Calculated properties

crystal	symmetry	case	functional	remark	result	measured
SnSi2	P3m1, trigonal	neutral Sn vacancy (VSn) (site 2 of 2), 24-atom cell, Sn-rich	PET-MAD-S 1.6 (machine-learned potential)	-	ΔEf 1.82 eV	-
ScGeBiTe4	-	freestanding sheet	DFT-PBEsol	doubtful	ionization potential 5.70 eV	-
HfTiO4	P21	(100) surface, 14.8 Å film	MACE-MPA-0 (machine-learned potential)	-	surface energy 1.13 J/m^2	-
NiAl	R-3m, rhombohedral	(10-10)-oriented surface, 7.1 Å film	DFT-PBE	-	surface energy 1.40 J/m^2	-
t-Te	-	-	DFT (LDA)	-	volume per atom 31.5 Å³/atom	volume = 34.00 Å³/atom (diffraction)
WMo6	C2/m	(110) surface, 12.9 Å film	PET-OMAD-S (machine-learned potential)	-	surface energy 3.23 J/m^2	-
Ni2GeSi	Pmm2, orthorhombic	(110)-oriented surface, 6.8 Å film	DFT-PBE	doubtful: it includes the strain energy of another functional's geometry	surface energy 0.87 J/m^2	-
Pt	-	Ag at a substitutional site (AgPt), 1 in 27	DFT (r2SCAN)	-	length of lattice vector a 3.947 angstrom; average nearest-neighbor distance at the 12-coordinate dopant site 2.790 angstrom; relative change in volume per atom 0.294 %	-
TiMoS4	P-6m2, hexagonal	Se substituting for S (SeS) (next to 3 Mo), 1 in 16	GFN1-xTB (tight binding)	doubtful: it relaxed to a cell whose proportions differ from the given one's by over 8%	average DOS within approximately ±0.4 eV of the Fermi level 0.415 states/eV per atom	-
TiTaCoAl3	Amm2, orthorhombic	(010)-oriented surface, 7.3 Å film	DFT-PBEsol	-	average DOS within approximately ±0.2 eV of the Fermi level 0.884 states/eV per atom	-
δ-HfN	-	(001)-oriented surface, 6.7 Å film	DFT (r2SCAN)	-	average nearest-neighbor distance 2.192 angstrom; slab thickness d between the centres of the outermost atoms 4.713 angstrom; shortest interatomic distance d_min 2.119 angstrom	-
TiGeSi	-	(010) film, about 9 Å thick (on the ordered crystal's own axes)	WC	-	vacuum work function 3.84 eV	-
IrInBi	F-43m	(110) surface, 9.1 Å film	PW91	-	vacuum work function 4.30 eV	-
Mg3CdH6F2	Amm2, orthorhombic	-	PBE+D3(BJ)	doubtful: it includes the strain energy of another functional's geometry	Mg3CdF8–Mg3CdH8 mixing energy (Cmmm endmembers as reference) -16.06 meV/atom	-
Fe2CoNi	P4/mmm	(110) surface, 8.2 Å film	DFT-PBE	-	net magnetic moment μ 2.01 μB/atom	-
LiNiO6I	P312	-	DFT-PBE	-	computed smallest direct gap 1.201 eV	-
NbN	-	(11-20) surface slab, about 8 Å thick, with Zr for the outermost Nb	DFT-PBE	-	average nearest-neighbor distance 2.136 angstrom; separation of the outermost nuclei along the surface normal 6.068 angstrom; separation between a replacement atom and the closest atom in the rest of the thin film 2.067 angstrom	-
Ti2VN3	I4/mmm, tetragonal	-	DFT (r2SCAN)	-	average DOS within approximately ±0.2 eV of the Fermi level 0.521 states/eV per atom	-
CsKS	F-43m	-	RPBE	-	computed bandgap 2.09 eV	-
ZrTiCu2	P4/mmm, tetragonal	-	DFT-PBEsol	doubtful: it includes the strain energy of another functional's geometry	ΔEf -0.06 eV/atom	-
Cd2SSe	Pmn2_1, orthorhombic	(100)-oriented surface, 4.2 Å film	DFT (LDA)	-	average nearest-neighbor distance 2.453 angstrom; slab thickness d between the centres of the outermost atoms 2.687 angstrom; shortest interatomic distance d_min 2.419 angstrom	-
SnPtS4	C2/m, monoclinic	freestanding sheet, 2 layers	DFT (LDA)	-	electron affinity 5.30 eV	-
InGa2Al2N5	Cm, monoclinic	-	r²SCAN+rVV10	doubtful	directional harmonic mean hole mass ⟨1/mh*⟩⁻¹ 1.006 m_0	-
SiGe3C4	Pm-3m, cubic	-	DFT-PBE	-	bulk modulus 181 GPa	-